compound  symmetry  system  functional  remark  result  expt.
Cs2AuGaI6  P4/mmm  -  r2SCAN  -  calculated E_gap 0.00 eV  -
AgTe  F-43m  -  PBE+D3(BJ)  -  average volume per atom 30.9 Å³/atom  AgTe (Pnma): volume 25.74 Å³/atom (diffraction)
Tl2Ga2SeTe3  Fmm2, orthorhombic  +1.5% [100] uniaxial strain, lateral dimensions fixed  PBEsol  -  strain-induced change in total energy 1.330 meV/atom; applied uniaxial stress (σ > 0 for tension) 1.076 GPa  -
NaLiB2O4  C2, monoclinic  -  MACE-MPA-0 (machine-learned potential)  -  E_form -2.38 eV/atom  -
ZrBeSi  P63/mmc, hexagonal  ε_biax = -0.75% in the (10-10) plane  r2SCAN  -  average volume per atom 14.4 Å³/atom  -
2H-silver gallium oxide  -  ε_biax = -2.4% in the (0001) plane  PET-MAD-S 1.6+D3(BJ) (machine-learned potential)  without LO-TO splitting  top zone-centre optical mode 701 cm-1  unstrained AgGaO2 (3-layer polytype, R-3m): highest zone-centre phonon 674 cm⁻¹ (powder, Raman)
Ga3Al2As4Bi  R3m  -  PET-OMat-S (machine-learned potential)  -  lowest zone-center optical phonon frequency (negative if imaginary) 29.08 cm-1  -
Cs4PF  Pmn21, orthorhombic  -  optB88-vdW  doubtful: it relaxed to a cell whose proportions differ from the given one's by over 8%  average volume per atom 38.6 Å³/atom  -
Hf2Ti2C3N  R-3m, rhombohedral  under uniaxial strain of -1.5% in the [0001] direction  PBE  -  average Poisson strain 0.302 %  -
ZrSi (zirconium monosilicide)  Cmmm, orthorhombic  -  rSCAN  -  near-Fermi-level density of states (DOS, window half-width ≈ 0.2 eV) 0.410 states/eV per atom  -
SnBiSbTe4  -  sheet  HSE06@PBE  -  VBM depth below vacuum 5.14 eV  -
antifluorite dimagnesium carbide  -  under uniaxial strain of -1.2% in the [001] direction  PBEsol  -  static dielectric constant ε0 16.2  -